DFT results

Compound; Symmetry; Method; Remark; Result; measured
KMoO3; Pm-3m; r2SCAN; -; "density 5.06 g/cm³; energy above competing phases -1 meV/atom; cohesive energy 5.23 eV/atom; states at Fermi level 0.21 per eV per atom"; -
U3Pt7; I4/mmm; r2SCAN; the crystal is unstable; energy given off in reacting with ice 1.89 eV per molecule; -
Mg3BN3; P63/m; a learned potential, on a structure that the potential relaxed and DFT didn't; -; "volume by a learned potential, on a structure that it relaxed and DFT didn't 13.04 Å³ per atom; formation energy by a learned potential, on a structure that it relaxed and DFT didn't -0.873 eV per atom; energy above rivals by a learned potential, on a structure that it relaxed and DFT didn't 152 meV per atom"; Mg3BN3 (P63/mmc): volume 12.46 Å³/atom (diffraction)
CoBe3; I4/mmm; r2SCAN; -; formation energy -0.19 eV/atom; -